First-principles data

- Sn2Cd2Se3Te (Pmmm), +2.25% biaxial strain in the (001) plane: DFT-PBE cell volume per atom 27.6 A^3/atom
- Mn6IrPd (No. 187), uniaxial [0001] strain of +0.8%: DFT (r2SCAN) theoretical band-gap energy 0.00 eV
- montroydite (mercury(II) oxide): r²SCAN+D3(BJ) (remark: doubtful) effective mass of electrons 1.06 m_0
- ordered Zr0.2Ti0.8N (No. 166): PET-OMat-S (machine-learned potential) modulus of rigidity (Hill average) 148.2 GPa, Young's modulus E in the Hill approximation 374.2 GPa, elastic tensor component C11 447.8 GPa, elastic tensor component C12 156.9 GPa, elastic tensor component C13 180.0 GPa, elastic tensor component C33 434.1 GPa
- PtAg (No. 194): TPSS formation energy per atom -0.05 eV atom⁻¹
- Hf2NbTi3C6 (No. 12), -1.2% equibiaxial strain in (001): DFT (r2SCAN) near-Fermi-level density of states (DOS, window half-width ≈ 0.4 eV) 0.182 states/eV per atom, total energy per atom referenced to zero strain 6.300 meV/atom, ⟨σ∥⟩ (tension positive) -7.680 GPa
- Hf3TiO8 (Pmm2): DFT-PBE cell volume per atom 11.0 A^3/atom
- ordered CdS0.6Se0.4 (No. 119): Stillinger-Weber (force field) cell volume per atom 25.9 A^3/atom
- Ge7SeTe6 (No. 146), -1.2% equibiaxial strain in (0001): PET-MAD-S 1.6 (machine-learned potential) total energy per atom referenced to zero strain 1.634 meV/atom, ⟨σ∥⟩ (tension positive) -0.787 GPa
- TiNi4As2 (No. 136): DFT-PBEsol lattice constant a 6.868 Å, c-axis lattice parameter 3.713 Å, mass density 8.202 g/cc, nearest-neighbor distance averaged over all atoms 2.364 Å, minimum first-shell coordination distance d_min of Ni 2.298 Å, largest Ni–ligand distance in the first coordination shell 2.550 Å
- CdSnSeTe (No. 25): PBE+D3(BJ) lowest zone-center optical phonon frequency (negative if imaginary) 40.53 cm⁻¹
- GaAl2N2P (No. 4): DFT-PBE (remark: doubtful) reciprocal of the direction-averaged inverse hole effective mass 0.486 m_0
- BaMnAsCl (Cm), +2.4% biaxial strain in the (001) plane: vdW-DF-C09 magnetization M 0.00 μB per atom
- ordered W0.5Mo0.5Si2 (No. 3), -1% equibiaxial strain in (001): PET-OMat-S (machine-learned potential) total energy per atom referenced to zero strain 3.998 meV/atom, ⟨σ∥⟩ (tension positive) -4.736 GPa
- fcc palladium: DFT (r2SCAN) cell volume per atom 15.0 A^3/atom; vs experiment: volume 14.75 Å³/atom (diffraction)
- bismuth sodium titanate (NaBiTi2O6) (No. 12), +2% equibiaxial strain in (100): DFT (r2SCAN) effective mass of electrons 1.68 m_0